1. Ba4TiP4 (space group P-43n, no. 218): DFT-r2SCAN ε_inf 7.72, frequency of the softest optical mode at the Brillouin-zone center 39 cm⁻¹, highest Γ-point phonon frequency including LO–TO splitting 390 cm⁻¹
2. SrHf(BO3)2 (space group P-31c, no. 163): DFT-r2SCAN mass per unit volume 5.23 g/cc, ΔE vs. competing phases -10 meV/atom, crystal binding energy relative to isolated atoms 6.96 eV atom⁻¹
3. FeVO4 (iron(III) vanadate) (space group Cc, no. 9): DFT-HSE06 atomic volume 11 A^3/atom; vs experiment: FeVO4 (Cmcm): volume 11.86 Å³/atom (diffraction)
4. ErTa2B6 (space group P6/mmm, no. 191): DFT-PBE atomic volume 10 A^3/atom
5. ZrFe2P2 (space group I4/mmm), no spin: DFT-r2SCAN bulk modulus B_0 221 GPa
6. RbLu2F7 (space group Pmmn, no. 59), gap: HSE06, wavelength: 589, thickness: 500: r2SCAN+rVV10 with independent particles and HSE06's gap, at long wavelengths long-wavelength refractive index (IPA) 1.59, static birefringence Δn (IPA) 0.029
7. (Se2S6)(I2) (space group C2/c, no. 15): r2SCAN+rVV10 calculated E_gap 1.8 eV
8. L12 Cu3Au (space group Pm-3m): DFT-PBE mass per unit volume 11.92 g/cc, ΔE vs. competing phases -15 meV/atom, crystal binding energy relative to isolated atoms 3.45 eV atom⁻¹, N(E_F) 0.28 per eV per atom
9. BaInSi (space group P3m1, no. 156): DFT-PBE total magnetic moment per atom 0.0 Bohr magnetons per atom
10. LaOsBN (space group P4/nmm, no. 129): DFT-PBE total magnetic moment per atom 0.0 Bohr magnetons per atom
11. CaHfO3 (space group R3c): PBE0 formation enthalpy -3.5 eV atom⁻¹; vs experiment: CaHfO3 (Pnma): formation enthalpy -433 kcal/mol (298 K)
12. Tl2O (dithallium oxide) (space group R-3m, no. 166): r2SCAN+rVV10 calculated E_gap 0.6 eV
13. Al3CrO6 (space group R32): DFT-PBE total magnetic moment per atom 0.0 Bohr magnetons per atom
14. CoSiO3 (cobalt(II) metasilicate) (space group R-3, no. 148): PBEsol+U+V d-orbital contribution to the valence band maximum from PBEsol+U+V 13 %, mean Hubbard parameter U from linear-response calculations 7.36 eV, average intersite interaction V with the ligands from linear-response theory 0.75 eV
15. orthorhombic perovskite samarium ferrite: a study of an altermagnet's splitting in HSE06 (with r2SCAN+U's k-mesh correction) (remark: from a coarse k-mesh) mean altermagnetic spin-splitting energy calculated with the HSE06 hybrid functional 0.010 eV
16. elpasolite Cs2KVF6: DFT-HSE06 calculated E_g (direct) 3.52 eV
17. perovskite CdVO3 (space group Pnma), u: 7.0, double counting: following, kelvin: 600: PBEsol+DMFT at 600 K with U = 7 eV, paramagnetic paramagnetic DMFT band gap 0.0 eV, mass renormalisation factor within DMFT 3.1, DMFT electronic specific heat coefficient per formula unit 21.0 mJ/(mol K²), DMFT long-time local moment along one axis in the paramagnetic state, maximum over sites 0.8 μB, largest unscreened (instantaneous) local moment along one axis within DMFT 1.57 μB
18. K2Ni3Te4 (space group R-3m, no. 166): DFT-r2SCAN mass per unit volume 4.73 g/cc, ΔE vs. competing phases 32 meV/atom, crystal binding energy relative to isolated atoms 3.26 eV atom⁻¹
19. MgCr2O4 (magnesium chromite) (space group P2/m, no. 10): r2SCAN+U total magnetic moment per atom 0.0 Bohr magnetons per atom
20. Fe2RhSi (space group P42/mmc): DFT-r2SCAN formation enthalpy -0.4 eV atom⁻¹
21. TiMnB (space group Pnma, no. 62): DFT-r2SCAN formation enthalpy -0.6 eV atom⁻¹
22. 3R-niobium(IV) sulfide: r2SCAN+rVV10 largest site-resolved magnetic moment 0.43 μB, saturation magnetic polarisation J_s 0.00 T, energy advantage of parallel spin alignment over the best alternative arrangement -9 meV per magnetic atom
23. Cr3V2O10 (space group Cm, no. 8): r2SCAN+U atomic volume 10 A^3/atom
24. ScZrBr4F2 (space group Cmmm, no. 65): r2SCAN+rVV10 atomic volume 25 A^3/atom